We ran r2SCAN on InTlCaBr2Cl2 [#8] and found that its V/N is 33.1 A^3/atom.
We ran r2SCAN on B20 RuGe [#198] (+1% [111] uniaxial strain) and found that its lowest optical-branch frequency at the BZ center (negative for an imaginary mode) is 116.8 cm⁻¹.
We ran r2SCAN on TiO2(B) [#12] (+0.5% [010] uniaxial strain) (remark: without LO-TO splitting) and found that its maximum zone-center phonon frequency (no LO-TO splitting) is 850 cm⁻¹. Experimentally, TiO2 (C2/m) has a highest zone-centre phonon of 857 cm⁻¹ (nanostructure, Raman spectroscopy).
When GaRbBr3 [#12] is calculated with PBEsol, the lowest optical-branch frequency at the BZ center (negative for an imaginary mode) is 17.78 cm⁻¹, the mean clamped-ion dielectric constant is 3.123 and the polarization-averaged long-wavelength refractive index is 1.767.
We ran PBEsol on HfNbAsP [P-6m2] and found that its elastic constant C33 is 258.2 GPa, its elastic constant C44 is 141.3 GPa, its ν (Hill average) is 0.262, its longitudinal sound velocity v_l (polycrystalline) is 5.581 km s⁻¹, its polycrystalline transverse sound velocity is 3.169 km s⁻¹ and its Debye temperature from elastic wave velocities is 404.2 K.
When Bi2In2PdAg [#22] is calculated with PET-OMat-S (machine-learned potential), the lowest optical-branch frequency at the BZ center (negative for an imaginary mode) is 45.03 cm⁻¹.
When Ni7Fe [#225] is calculated with LDA, the calculated E_g is 0.00 eV.
We ran PBEsol on Rb5H4Cl [#71] (remark: doubtful) and found that its m_h* (harmonic average over directions) is 1.470 m_e.
When MgPd2In [Fm-3m] (on the lattice of TiPd2In) is calculated with r²SCAN+SOC, the DOS within ~0.2 eV of E_F is 0.359 states/eV per atom.
We ran PBEsol on GaInPdRu [#47] (remark: without LO-TO splitting) and found that its maximum zone-center phonon frequency (no LO-TO splitting) is 236 cm⁻¹.
When Be4Li2NaKSb3P [#8] is calculated with PBEsol (remark: doubtful), the mean clamped-ion dielectric constant is 9.898 and the polarization-averaged long-wavelength refractive index is 3.146.
We ran mBEEF on Hf2Zr2O [P-3m1] and found that its V/N is 18.4 A^3/atom.
We ran PBEsol on BaNa4Sb2 [#166] and found that its elastic constant C13 is 11.94 GPa, its elastic constant C33 is 37.39 GPa, its elastic constant C44 is 12.86 GPa, its ν (Hill average) is 0.235, its longitudinal sound velocity v_l (polycrystalline) is 3.507 km s⁻¹ and its polycrystalline transverse sound velocity is 2.064 km s⁻¹.
We ran N12 on rock-salt InTe (-2% [111] uniaxial strain) and found that its DOS within ~0.2 eV of E_F is 0.483 states/eV per atom, its average electron speed at the Fermi level is 9.559 10⁵ m/s, its energy difference ΔE with respect to the unstrained lattice is 1.512 meV/atom and its σ_uniaxial (tensile > 0) is -0.733 GPa.
We ran PBEsol on Pd2GeSi [#225] and found that its bulk elastic modulus is 159 GPa.
We ran GW (G₀W₀@r²SCAN) on SbRhF6 [#148] and found that its calculated E_g is 3.43 eV.